Calculated properties

Formula & Symmetry & Case & Theory & Remark & Result & measured \\
\hline
trigonal KGeIO6 & P312 & - & HSE06+D3 & - & formation energy -1.11 eV per atom & - \\
hexagonal YIn2 & P6_3/mmc & - & r²SCAN & - & volume 25.2 Å³ per atom & - \\
tetragonal BaCaSi2O6 & P4/mmm & - & r²SCAN & - & density 5.47 g/cm³; cohesive energy 5.94 eV/atom & - \\
monoclinic Ra2LaI2Br5 & P2_1/m & - & r2SCAN+rVV10 & - & static dielectric constant 11.5 & - \\
trigonal Pd6S & P-31c & - & r2SCAN+rVV10 & - & net magnetic moment 0.00 μB per atom & - \\
monoclinic PbZrF6 & P2/c & - & r2SCAN+rVV10 & - & volume 13.4 Å³ per atom & - \\
KInZrBr6 & R3 & - & r2SCAN+rVV10 & - & volume 32.0 Å³ per atom & - \\
tetragonal Li2PbSn2 & P4/mmm & - & r2SCAN, for the best-conducting or the mean polarisation & - & energy of the lowest plasmon for the best-conducting or the mean polarisation 13.01 eV & - \\
rhombohedral Li3Ga4 & R3m & - & linear response in PBEsol & - & electron-phonon coupling λ 0.38 & - \\
CaMgBr4 & P2/m & - & r2SCAN+rVV10 & - & volume 29.3 Å³ per atom & - \\
tetragonal Li2FeGaTe4 & P-4m2 & - & HSE06 & - & theoretical band gap 1.45 eV & - \\
tetragonal LaThN2I & I4mm & - & r2SCAN+rVV10, from the elastic constants & - & longitudinal sound speed of a polycrystal 3.43 km/s; shear sound speed of a polycrystal 1.91 km/s; Debye temperature from the elastic constants 198 K & - \\
cubic LuPd2Cd & Fm-3m & - & r²SCAN & - & mean absorption of a small sphere in water from 700 to 1350 nm 2.6 μm² per μm³; mean absorption of a small sphere in water from 400 to 700 nm 36.7 μm² per μm³ & - \\
orthorhombic Na3AlAs2 & Ibam & - & r2SCAN+rVV10 & - & volume 23.6 Å³ per atom & - \\
BaLaAgBr6 & P-6 & - & r2SCAN+rVV10 & - & net magnetic moment 0.00 μB per atom & - \\
orthorhombic SnCl2·H2O & P2_12_12_1 & - & r2SCAN+rVV10 & - & density 3.28 g/cm³; energy above competing phases 16 meV/atom; cohesive energy 3.41 eV/atom & - \\
LiCaAg & Pnma & - & r²SCAN & - & density 3.62 g/cm³; energy above competing phases -8 meV/atom; cohesive energy 2.39 eV/atom; states at Fermi level 0.44 per eV per atom & - \\
tetragonal NaAlGe & P4/nmm & - & isotropic Eliashberg theory in PBEsol & - & superconducting temperature by isotropic Eliashberg theory 0.2 K & - \\
(NO2)PF6 & R-3 & - & optB86b-vdW & - & formation energy -1.88 eV per atom & - \\
tetragonal LiTmSn2 & P4/mmm & - & r²SCAN & 4f moments left out & net magnetic moment 0.00 μB per atom & - \\
orthorhombic AcF3 & Pmmn & - & r²SCAN & - & lowest optical vibration 93 cm⁻¹; lowest polar vibration 129 cm⁻¹; width of negative permittivity between 30 and 330 cm⁻¹ 149 cm⁻¹ & - \\
orthorhombic KY(TeO3)2 & Pnma & - & r²SCAN & - & volume 17.6 Å³ per atom & volume = 17.39 Å³/atom (298 K, diffraction) \\
rhombohedral RbBaTeCl & R3m & - & r²SCAN & - & net magnetic moment 0.00 μB per atom & - \\
cubic double perovskite Ba2ZnWO6 & - & - & HSE06 & - & volume 13.4 Å³ per atom & volume = 13.37 Å³/atom (diffraction) \\
tetragonal LiNbCo2 & I4/mmm & - & r²SCAN & - & largest atomic moment 1.33 μB; magnetisation 0.00 T; size of the spin polarisation at Fermi level 0.0 %; lead of parallel spins over the best other order -115.4 meV per magnetic atom & - \\
tetragonal RuGaAl & P4/nmm & - & r²SCAN & - & spin polarisation of the current, negative for the minority spin 0.0 %; lowest plasma frequency of any direction 0.93 eV; highest plasma frequency of any direction 1.17 eV; resistivity times mean free path 170.9 10⁻¹⁶ Ω m²; resistivity times mean free path, along the best axis 139.5 10⁻¹⁶ Ω m²; resistivity times mean free path, along the worst axis 192.5 10⁻¹⁶ Ω m² & - \\
Cs2Hg3Se4 & Ibam & - & r²SCAN & - & electronic permittivity by r2SCAN 5.65 & - \\
rhombohedral GaGeSiP & R3m & - & r²SCAN & - & density 4.03 g/cm³; energy above competing phases 19 meV/atom; cohesive energy 3.94 eV/atom & - \\
orthorhombic Cs2CdGe4 & Imm2 & - & r2SCAN+rVV10 & - & formation energy -0.16 eV per atom & - \\
rhombohedral La2GeI2 & R-3m & temperature: 300 & r2SCAN+D4 & - & lattice thermal conductivity in r2SCAN with dispersion forces at 300 K in the best direction 4.6 W/(m K); lattice thermal conductivity in its worst direction at 300 K by the Boltzmann equation in r2SCAN 0.57 W/(m K); ratio of the lattice thermal conductivity in r2SCAN with dispersion forces at 300 K in the best direction to that in the worst 8.1; mean lattice thermal conductivity with one isotope of each element at 300 K by the Boltzmann equation in r2SCAN 3.28 W/(m K); mean width of the phonons, as a share of their frequency, in r2SCAN with dispersion forces at 300 K 1.3 %; share of the lattice thermal conductivity that is tunnelling between modes at 300 K by the Boltzmann equation in r2SCAN 2 % & - \\
tetragonal Cu2AlBS4 & I-42m & - & r²SCAN & - & density 3.77 g/cm³; energy above competing phases 48 meV/atom; cohesive energy 4.33 eV/atom & - \\
orthorhombic Rb2P2S6 & Immm & - & HSE06 & - & formation energy -0.76 eV per atom & - \\